optB86b-vdW gives orthorhombic AlMo (space group Pmma, #51) an atomic volume of 15.2 Å3/atom.

rVV10 predicts that triclinic C<sub>22</sub>H<sub>4</sub>F<sub>8</sub>O<sub>2</sub> (space group P-1, #2) (at 2 GPa) has an atomic volume of 9.6 Å3/atom. When C22H4F8O2 (P-1) at ambient pressure is measured, the volume is 11.08 Å³/atom (296 K, diffraction).

PET-OMat-S (machine-learned potential) gives Mg2GeSiN4 (space group I-42m) an atomic volume of 11.3 Å3/atom.

r²SCAN gives orthorhombic LiSb<sub>3</sub>O<sub>4</sub>F<sub>2</sub> (space group Amm2, #38) (remark: doubtful: two programs disagree under PBEsol) an atomic volume of 15.7 Å3/atom.